Y3RhSb3 (P3m1) / PBEsol / volume 26.3 Å³/atom
AlB2-type vanadium diboride / r2SCAN / volume 7.8 Å³/atom [observed: volume 7.93 Å³/atom (295 K, diffraction)]
Ca4NiAu7 (Pm) / r2SCAN / volume 21.7 Å³/atom
Hf2GeTe2 (#194) / r²SCAN+D4 / volume 26.5 Å³/atom